Simulation summary

Task: estimate the DFT (r2SCAN) result for polar orthorhombic (Pca21) Hf0.5Zr0.5O2 with Sr on 3.12% of the cation sites and compensating vacancies on 1.56% of the O sites ((001) film at -1% biaxial strain, one quasi-random Zr16Hf15SrO63 cell) (remark: not checked against measurements).
Answer: unit-cell dimension a 5.225 Å, cell length b 5.007 Å and cell length c 5.135 Å

Task: estimate the r²SCAN+rVV10 result for Hf-doped rutile TiO2 (1 Hf replacing Ti in 8 formula units) ((101) epilayer on RuO2 with no strain relaxation, P-1 structure, axes of the rutile prototype) (remark: not checked against measurements; for one orientation of the dopants).
Answer: length of lattice vector a 4.626 Å, unit-cell dimension b 4.466 Å, unit-cell dimension c 3.001 Å, V/Z 30.99 Å3 and greatest deviation of any interaxial angle from 90° 1.7 deg

Q: What does DFT-PBEsol give for B2 ScCu [Pm-3m, No. 221]?
A: The length of lattice vector a is 3.209 Å.
When it is measured, a = 3.257 Å (experimental lattice constant quoted from earlier work).

Task: estimate the DFT-PBEsol result for a periodic anatase TiO2/GeO2 (001) heterostructure (alternating 3 and 1 cation layers, stress-free, space group P-4m2, axes of the ideal anatase cell with a ≤ b) (remark: not checked against measurements).
Answer: length of lattice vector a 3.731 Å, unit-cell dimension b 3.731 Å, unit-cell dimension c 9.656 Å and V/Z 33.60 Å3

Q: What does r²SCAN+rVV10 give for GaN:Y (33.3 cat%), layered hexagonal structure with the layers fixed flat (fully relaxed, single Ga32Y16N48 SQS) (remark: not checked against measurements)?
A: The unit-cell dimension a is 3.537 Å and the cell length c is 4.803 Å.

Q: What does DFT (r2SCAN) give for Mn-doped polar orthorhombic ZrO2 (Pca2₁) with Mn on 3.12% of cation sites and charge-compensating vacancies on 1.56% of O sites (fully relaxed, single Zr31MnO63 SQS) (remark: not checked against measurements)?
A: The unit-cell dimension a is 5.281 Å, the cell length b is 5.070 Å and the cell length c is 5.109 Å.

Q: What does RPBE give for theta-CuGa2 [P4/mmm]?
A: The length of lattice vector a is 2.8938 Å and the cell length c is 5.9133 Å.
Measurements on it find a = 2.83, c = 5.84 Å (tetragonal, cell with 3 atoms).

Q: What does DFT (LDA) give for wurtzite AlN with La on 8.33% of the cation sites ((0001) film at +2% biaxial strain, one quasi-random Al44La4N48 cell) (remark: not checked against measurements)?
A: The unit-cell dimension a is 3.225 Å and the cell length c is 4.965 Å.

Task: estimate the hybrid DFT (HSE06) result for Al0.83Sc0.17N (wurtzite), Gd content 12.5% of cation sites (fully relaxed, single Al34Sc8Gd6N48 SQS) (remark: not checked against measurements).
Answer: unit-cell dimension a 3.285 Å and cell length c 5.069 Å

Q: What does DFT (LDA) give for the polar Pca2₁ phase of ZrO2 with 6.25 cat.% Y and 6.25 cat.% Ta ((001) film, +2% biaxial strain, one Zr28Y2Ta2O64 SQS) (remark: not checked against measurements)?
A: The unit-cell dimension a is 5.320 Å, the cell length b is 5.124 Å and the cell length c is 4.972 Å.

Task: estimate the DFT-PBEsol result for rutile TiO2 with 2 Ga for Ti and 1 O vacancy in 8 formula units (lowest arrangement found, (110) film clamped to the lattice of SnO2, space group P1, the ideal rutile cell's axes a ≤ b) (remark: not checked against measurements; for one orientation of the dopants).
Answer: length of lattice vector a 4.550 Å, unit-cell dimension b 4.589 Å, unit-cell dimension c 3.212 Å, V/Z 33.48 Å3 and greatest deviation of any interaxial angle from 90° 3.0 deg

Task: estimate the DFT (r2SCAN) result for Y2Rh3Ge [R-3m, No. 166].
Answer: length of lattice vector a 5.5703 Å and cell length c 11.826 Å
Experiment gives it a = 5.552, c = 11.82 Å (X-ray diffraction).

Task: estimate the r²SCAN+rVV10 result for wurtzite AlN alloyed with Y at 8.33% of cation sites, where Y-containing and Y-free basal cation planes alternate (variable-cell relaxation to zero stress, Al44Y4N48 supercell) (remark: not checked against measurements).
Answer: unit-cell dimension a 3.164 Å and cell length c 5.027 Å

Q: What does DFT (LDA) give for wurtzite AlN with Sr on 25% of the cation sites and Zr on 25% of the cation sites (stress-free, one quasi-random Al24Sr12Zr12N48 cell) (remark: not checked against measurements)?
A: The unit-cell dimension a is 3.442 Å and the cell length c is 5.172 Å.

Q: What does DFT (LDA) give for wurtzite-type Zn0.67Mg0.33O containing Ce at 4.17% of cation sites and charge-balancing cation vacancies at 4.17% of cation sites (fully relaxed, single Zn28Mg16Ce2O48 SQS) (remark: not checked against measurements)?
A: The unit-cell dimension a is 3.254 Å and the cell length c is 5.017 Å.

Task: estimate the DFT (r2SCAN) result for Lu-doped polar orthorhombic ZrO2 (Pca2₁) with Lu on 12.5% of cation sites and charge-compensating vacancies on 3.12% of O sites (fully relaxed, single Zr28Lu4O62 SQS) (remark: not checked against measurements).
Answer: unit-cell dimension a 5.271 Å, cell length b 5.108 Å and cell length c 5.135 Å

Q: What does DFT-PBEsol give for GaN:B (8.33 cat%), layered hexagonal structure with the layers fixed flat (on a wurtzite-phase (0001) template at -3% epitaxial strain, single quasirandom Ga44B4N48 supercell) (remark: not checked against measurements)?
A: The unit-cell dimension a is 3.036 Å and the cell length c is 6.041 Å.

Task: estimate the r²SCAN+rVV10 result for Al0.67Sc0.33N:La (16.7 cat%), layered hexagonal structure with the layers fixed flat (on a wurtzite-phase (0001) template at -2% epitaxial strain, single quasirandom Al24Sc16La8N48 supercell) (remark: not checked against measurements).
Answer: unit-cell dimension a 3.348 Å and cell length c 5.020 Å

Task: estimate the DFT (r2SCAN) result for Al-doped polar orthorhombic HfO2 (Pca2₁) with Al on 6.25% of cation sites and charge-compensating vacancies on 1.56% of O sites (fully relaxed, single Hf30Al2O63 SQS) (remark: not checked against measurements).
Answer: unit-cell dimension a 5.244 Å, cell length b 5.010 Å and cell length c 5.047 Å

Q: What does DFT (LDA) give for layered hexagonal (held flat) AlN with Zn on 25% of the cation sites and Zr on 25% of the cation sites (stress-free, one quasi-random Al24Zn12Zr12N48 cell) (remark: not checked against measurements)?
A: The unit-cell dimension a is 3.427 Å and the cell length c is 4.371 Å.

Task: estimate the DFT (LDA) result for rutile-type TiO2 ((001) film, +2% biaxial strain, space group I-4, ideal rutile axes with a ≤ b) (remark: not checked against measurements; its symmetry isn't settled).
Answer: length of lattice vector a 4.643 Å, unit-cell dimension b 4.643 Å, unit-cell dimension c 2.886 Å and V/Z 31.10 Å3

Task: estimate the DFT-PBEsol result for CrB-type nickel monoboride (a < c < b).
Answer: length of lattice vector a 2.892 Å, unit cell dimension b 7.304 Å and cell length c 2.969 Å
As measured, it has a = 2.93 Å (oC8, on the paper's own axes).

Task: estimate the DFT-PBEsol result for (W, N) co-doped rutile TiO2 with 1 W replacing Ti and 2 N replacing O in 8 formula units (lowest-energy configuration found, relaxed to zero stress, space group Cm, parent rutile axes with a ≤ b) (remark: not checked against measurements).
Answer: length of lattice vector a 4.629 Å, unit-cell dimension b 4.629 Å, unit-cell dimension c 2.957 Å, V/Z 31.68 Å3 and greatest deviation of any interaxial angle from 90° 0.7 deg

Q: What does DFT-PBEsol give for polar o-ZrO2 with 12.5% of the cations replaced by Ti ((001) film, -2% biaxial strain, one Zr28Ti4O64 SQS) (remark: not checked against measurements)?
A: The unit-cell dimension a is 5.136 Å, the cell length b is 4.907 Å and the cell length c is 5.103 Å.

Task: estimate the hybrid DFT (HSE06) result for Ga0.75Sc0.25N (wurtzite), Y content 4.17% of cation sites (fully relaxed, single Ga34Sc12Y2N48 SQS) (remark: not checked against measurements).
Answer: unit-cell dimension a 3.301 Å and cell length c 5.211 Å

Q: What does DFT (r2SCAN) give for LaMg3 [Fm-3m, No. 225]?
A: The length of lattice vector a is 7.502 Å.
In the lab, it shows a = 7.468 Å (cubic BiF3-type, single crystal, powder X-ray diffraction).

Task: estimate the DFT (LDA) result for Al0.75Sc0.25N (wurtzite), Ga content 8.33% of cation sites ((0001) film, -1% biaxial strain, one Al32Sc12Ga4N48 SQS) (remark: not checked against measurements).
Answer: unit-cell dimension a 3.172 Å and cell length c 5.027 Å

Q: What does hybrid DFT (HSE06) give for wz-GaN:Ca,Ta with 8.33% Ca and 4.17% Ta as percentages of all cation sites (fully relaxed, single Ga42Ca4Ta2N48 SQS) (remark: not checked against measurements)?
A: The unit-cell dimension a is 3.248 Å and the cell length c is 5.227 Å.

Task: estimate the DFT-PBEsol result for perovskite-type SrTiO3 in which barium replaces 1 of the strontium atoms in 4 formula units ((001) film at +1% biaxial strain, space group Pmm2, pseudocubic axes a ≤ b) (remark: not checked against measurements; for one orientation of the dopants; its symmetry isn't settled).
Answer: length of lattice vector a 3.957 Å, unit-cell dimension b 3.957 Å, unit-cell dimension c 3.884 Å, V/Z 60.81 Å3 and mean interoctahedral B–X–B bond angle 173.3 deg

Task: estimate the DFT-PBEsol result for La-doped polar orthorhombic ZrO2 (Pca2₁) with La on 6.25% of cation sites and charge-compensating vacancies on 1.56% of O sites ((111) film, -2% biaxial strain, one Zr30La2O63 SQS) (remark: not checked against measurements).
Answer: unit-cell dimension a 5.238 Å, cell length b 5.054 Å and cell length c 5.108 Å

Task: estimate the DFT (LDA) result for a perovskite SrTiO3 supercell of 4 formula units with 1 Ti replaced by In and another 1 by Ta (stress-free P1 cell, most stable ordering found, pseudocubic frame with a ≤ b ≤ c) (remark: not checked against measurements).
Answer: length of lattice vector a 3.918 Å, unit-cell dimension b 3.931 Å, unit-cell dimension c 3.957 Å, V/Z 60.95 Å3, mean interoctahedral B–X–B bond angle 163.7 deg and greatest deviation of any interaxial angle from 90° 0.3 deg

Task: estimate the DFT-PBEsol result for rutile-type TiO2 (film orientation (111), coherent with WO2 substrate, space group C2/c, ideal rutile basis with a ≤ b) (remark: not checked against measurements).
Answer: length of lattice vector a 4.748 Å, unit-cell dimension b 4.748 Å, unit-cell dimension c 2.918 Å, V/Z 32.83 Å3 and greatest deviation of any interaxial angle from 90° 3.5 deg